Compound; Space group; System; Theory; Remark; Result; observed
MgHfAs2; I-42d; -; DFT (PBEsol); -; bulk modulus 57 GPa; -
fcc Pd; -; (111)-oriented surface, 13.4 Å thick film; EAM (force field); -; surface energy 1.51 J/m2; Pd (fcc, Fm-3m): mean surface energy = 2.1 J/m²
tetragonal Sr2HfTiO6; I4/m, tetragonal; -; SevenNet-0+D3(BJ) (machine-learned potential); -; energy of formation -3.39 eV/atom; -
rhombohedral Bi2Te2S; R-3m, rhombohedral; two-dimensional crystal, 2 ML; HSE06@PBE; -; theoretical band gap 0.86 eV; bulk Bi2Te2S (R-3m): band gap = 0.22 eV (polycrystal, from the Seebeck coefficient against temperature)
Al3In3Se4S2; -; two-dimensional crystal; DFT (PBE); -; energy of mixing from In3Se2S and Al3Se2S as such sheets -5.184 meV/atom; -
ZnSiCS; -; (11-20) surface slab, thickness t ≈ 8 Å (ordered-cell indices), Te substitution at the outermost S sites; DFT (PBEsol); -; ionization energy 4.53 eV; -
rhombohedral Pb4SnS5; R-3m, rhombohedral; -; DFT (PBE); -; energy of formation -0.51 eV/atom; -
TaMoSe4; Pmmn; -; PET-OMAD-S (machine-learned potential); doubtful: it includes the strain energy of another functional's geometry; energy of formation -0.78 eV/atom; -
trigonal TaMoN2; P-3m1, trigonal; (10-10)-oriented surface, 7.4 Å thick film; DFT (PBEsol); -; surface energy 2.38 J/m2; -
tetragonal CaMnSi; P4/nmm, tetragonal; (100)-oriented surface, 7.8 Å thick film; DFT-LDA; -; work function 3.41 eV; -
trigonal AlGa3N2P2; P3m1, trigonal; neutral Va_P (next to 3 Al and 1 Ga), (0001)-oriented, in-plane biaxial strain of +2.4%, supercell size 32 atoms; r2SCAN+D4; -; density of states within about 0.4 eV of the Fermi level 0.086 states/eV per atom; -
tetragonal KCoMnAs2; I-4m2, tetragonal; (100)-oriented surface, 3.8 Å thick film; PET-OMat-S (machine-learned potential); -; surface energy 0.79 J/m2; -
rhombohedral NaLaO2; R-3m, rhombohedral; Zn_Na, substituted fraction x = 1/7; DFT (PBEsol); -; substitution energy 2.71 eV; -
tetragonal RuO2; P4_2/mnm, tetragonal; -; RPBE; doubtful: it includes the strain energy of another functional's geometry; energy of formation -0.85 eV/atom; formation enthalpy = -72.8 kcal/mol (298 K)
LiZn3; P63/mmc; neutral Li vacancy, 24-atom cell; r2SCAN meta-GGA; doubtful; density of states within about 0.4 eV of the Fermi level 0.224 states/eV per atom; -
tetragonal CsMnSb; P4/nmm, tetragonal; -; r2SCAN meta-GGA; -; largest spin moment on one atom 4.113 μB; ordered moment = 4.31 μB (powder, for Mn, 10 K, neutron diffraction)
trigonal TiSnSe4; P-3m1, trigonal; Sb_Se (next to 3 Ti), substituted fraction x = 1/16; PBE+D3(BJ); -; substitution energy 1.55 eV; -
L10 NiFe; P4/mmm; (110) surface, 7.0 Å film; r2SCAN meta-GGA; doubtful: it includes the strain energy of another functional's geometry; surface energy 2.54 J/m2; -
orthorhombic MnW3Co2Ni2; Fmm2, orthorhombic; -; PW91; -; density of states within about 0.4 eV of the Fermi level 0.938 states/eV per atom; -
LiNO3; R-3c; neutral Li vacancy, 40-atom cell, from the pure elements; PBEsol+D3; doubtful: it includes the strain energy of another functional's geometry; defect formation energy 5.48 eV; -
PdPb2; I4/mcm; (100) surface, 10.5 Å film; DFT (PBE); -; work function 3.86 eV; -
rutile SnO2; P42/mnm; (001) surface, 6.5 Å film; optB86b-vdW; doubtful: it includes the strain energy of another functional's geometry; surface energy 2.02 J/m2; -
tetragonal K2PdCl4; P4/mmm, tetragonal; neutral Va_Pd, supercell size: 28 atoms, reference: pure elements; WC; doubtful: it includes the strain energy of another functional's geometry; defect formation energy 3.46 eV; -
MnP-type NiSi; Pnma; (001) surface, 5.5 Å film; DFT (PBE); -; work function 4.25 eV; NiSi (Pnma): work function = 4.84 eV (approximate value)